When KNbO2S (space group P4mm) (+4.5% biaxial strain in the (001) plane, other dimensions held) is calculated with GW (G₀W₀@PBE), the calculated lowest direct bandgap is 3.259 eV.
We ran PBEsol+D3(BJ) on MgS (space group P3m1) (+1% biaxial strain in the (0001) plane) and found that its calculated lowest direct bandgap is 3.282 eV.
When ordered Sr$_{0.5}$Ca$_{0.5}$TiO$_3$ (space group Cmmm) (on the lattice of SrCaZr2O6) is calculated with HSE, the calculated lowest direct bandgap is 3.139 eV.
When Sn3Ge3N8 (space group P-6) (-3% biaxial strain in the (0001) plane) is calculated with HSE06@PBE, the calculated lowest direct bandgap is 2.204 eV.
We ran HSE06@PBE on ordered Cd$_{0.75}$Hg$_{0.25}$Te (space group P3m1) and found that its calculated lowest direct bandgap is 0.860 eV. As measured, Cd0.75Hg0.25Te (alloy, F-43m) has an optical gap of 1.15 eV (film, electrodeposited as x = 0.72, annealed at 300 C with Hg loss, optical absorption).
We ran HSE06@PBE on 8H-ZnS and found that its calculated lowest direct bandgap is 3.425 eV. When it is measured, the band gap is 3.83 eV (8H).
We ran HSE on MgScYO$_4$ (space group Aem2) (at 12 GPa) and found that its calculated lowest direct bandgap is 5.368 eV.
We ran HSE06@PBE on smithsonite (ZnCO$_3$) (-2% biaxial strain in the (10-10) plane) and found that its calculated lowest direct bandgap is 6.732 eV.
We ran HSE on GeS (space group Pnma) (on the lattice of GeSe) and found that its calculated lowest direct bandgap is 2.236 eV. As measured, unstrained GeS (Pnma) has a smallest direct gap of 1.6 eV (single crystal, room-temperature absorption).
We ran rev-vdW-DF2 on post-perovskite CaPtO$_3$ (at 4 GPa) and found that its calculated lowest direct bandgap is 1.302 eV.
We ran GW (G₀W₀@PBE) on BaSrF4 (space group P4/mmm) and found that its calculated lowest direct bandgap is 9.613 eV.
When ScLuO$_3$ (space group P3m1) (at 10 GPa) is calculated with GW (G₀W₀@PBE) (remark: doubtful: the result may have an error that comes from the set-up or the analysis), the calculated lowest direct bandgap is 4.433 eV.
When rocksalt BN is calculated with rev-vdW-DF2, the calculated lowest direct bandgap is 5.803 eV. Measurements on BN (hexagonal (layered), P63/mmc) find a smallest direct gap of 6.42 eV (film, 300 K, photocurrent excitation spectroscopy).
We ran optB88-vdW on CaCdBiF (space group P4/nmm) and found that its calculated lowest direct bandgap is 0.373 eV.
When LiNbO$_3$ (space group Amm2) is calculated with PBE0@PBE, the calculated lowest direct bandgap is 5.872 eV. Experimentally, LiNbO3 (R3c) has a smallest direct gap of 3.8 eV (single crystal, optical absorption).
We ran GLLB-SC on WMoSe2Te2 (space group Cm) and found that its calculated lowest direct bandgap is 1.364 eV.
We ran HSE06@PBE on PbO (space group Cmce) and found that its calculated lowest direct bandgap is 2.637 eV. When PbO (P4/nmm) is measured, the smallest direct gap is 2.84 eV (300 K, optical absorption).
We ran r²SCAN0 on ordered BaZr$_{0.5}$Ti$_{0.5}$O$_3$ (space group Fm$\bar{3}$m) and found that its calculated lowest direct bandgap is 4.959 eV.
When GeSiO4 (space group Cmmm) is calculated with GW (G₀W₀@PBE), the calculated lowest direct bandgap is 5.545 eV.
We ran SCAN on AlBAs$_2$ (space group R3m) and found that its calculated lowest direct bandgap is 0.886 eV.
We ran r²SCAN on Cs$_2$K$_3$AgO$_2$Te (space group P$\bar{4}$m2) and found that its calculated lowest direct bandgap is 1.478 eV.
When LuAlZrO$_5$ (space group Amm2) (at 6 GPa) is calculated with LDA, the calculated lowest direct bandgap is 3.552 eV.
When ordered Hf$_{0.5}$Zr$_{0.5}$GeO$_4$ (space group P2) (on the lattice of HfZrTi2O8) is calculated with LDA, the calculated lowest direct bandgap is 3.006 eV.
We ran GGA-PBEsol on MgCdTe2 (space group P3m1) (-1.5% biaxial strain in the (0001) plane) and found that its calculated lowest direct bandgap is 1.305 eV.
When PbZrO$_3$ (space group Amm2) is calculated with revPBE, the calculated lowest direct bandgap is 3.033 eV.
We ran mBJ on ordered MgGe$_{0.5}$Si$_{0.5}$O$_3$ (space group R3) and found that its calculated lowest direct bandgap is 6.920 eV.
When ordered In$_{0.5}$Al$_{0.5}$Sb (space group P3m1) (+1.5% uniaxial strain along [11-20]) is calculated with GW (G₀W₀@PBE), the calculated lowest direct bandgap is 0.832 eV.
We ran PBEsol+U on ordered SnHf$_{0.5}$Ti$_{0.5}$O$_3$ (space group Amm2) (on the lattice of Pb2HfTiO6) and found that its calculated lowest direct bandgap is 2.109 eV.
When ordered K$_{0.5}$Li$_{0.5}$NbO$_3$ (space group C2) (+2.4% biaxial strain in the (001) plane, other dimensions held) is calculated with HSE06@PBE, the calculated lowest direct bandgap is 5.396 eV.
When Ca2GeO4 (space group P21/c) is calculated with PBE0, the calculated lowest direct bandgap is 6.529 eV.
We ran GGA-PBE on ordered Sc$_{0.25}$Al$_{0.75}$N (space group Cm) and found that its calculated lowest direct bandgap is 3.876 eV.
When In2Ga2AlP5 (space group R3m) is calculated with HSEsol, the calculated lowest direct bandgap is 1.568 eV.